Crystal & Symmetry & Case & Method & Atomic volume [Å3/atom] & observed \\
\hline
rhombohedral CaCNSb & R3m & - & MACE-MPA-0 (machine-learned potential) & 21.9 & - \\
tetragonal SnTiPb$_{2}$O$_{6}$ & I4/m & - & LDA & 12.4 & - \\
hexagonal Al$_{2}$Se$_{3}$ & P6$_{1}$ & pressure: 2 GPa & LDA & 22.3 & Al2Se3 (Cc) at ambient pressure: volume 24.63 Å³/atom (diffraction) \\
cubic LuK$_{3}$I$_{6}$ & Fm$\bar{3}$m & - & PET-OMat-S (machine-learned potential) & 50.4 & - \\